Calculated properties

Q: What does r2SCAN+rVV10 give for rhombohedral MgSnN2 (R-3m, No. 166)?
A: The atomic volume is 11.1 Å3/atom.

Task: estimate the BEEF-vdW result for tetragonal Fe5Al6 (I4/mmm, No. 139).
Answer: atomic volume 12.3 Å3/atom

Task: estimate the DFT-r2SCAN result for Ba2IrO4 (I4/mmm).
Answer: atomic volume 15.4 Å3/atom

Q: What does HSE06+D3 give for monoclinic Pb7BeTi12O32 (Cm, No. 8)?
A: The atomic volume is 13.2 Å3/atom.

Q: What does DFT-r2SCAN give for Ti2NbGa (Cmcm)?
A: The atomic volume is 16.4 Å3/atom.

Q: What does DFT-r2SCAN give for 1T-TiTe2 (P-3m1, No. 164)?
A: The atomic volume is 28.8 Å3/atom.
As measured, it has a volume of 26.76 Å³/atom (diffraction).

Q: What does DFT-r2SCAN give for orthorhombic PrMg3Ni (Cmmm, No. 65)?
A: The atomic volume is 22.4 Å3/atom.

Task: estimate the DFT-r2SCAN result for KU3O9 (P6/mmm).
Answer: atomic volume 17.9 Å3/atom

Q: What does r2SCAN+rVV10 give for orthorhombic K2SnTe3 (Cmce, No. 64)?
A: The atomic volume is 35.7 Å3/atom.
Experiment gives it a volume of 36.01 Å³/atom (170 K, diffraction).

Q: What does DFT-r2SCAN give for orthorhombic HfZr2O (Pnna, No. 52)?
A: The atomic volume is 17.8 Å3/atom.

Task: estimate the r2SCAN+U result for monoclinic ordered In1.75Ga0.25V2O7 (C2, No. 5).
Answer: atomic volume 13.1 Å3/atom

Q: What does r2SCANh give for rhombohedral Y3InO6 (R-3, No. 148)?
A: The atomic volume is 14.4 Å3/atom.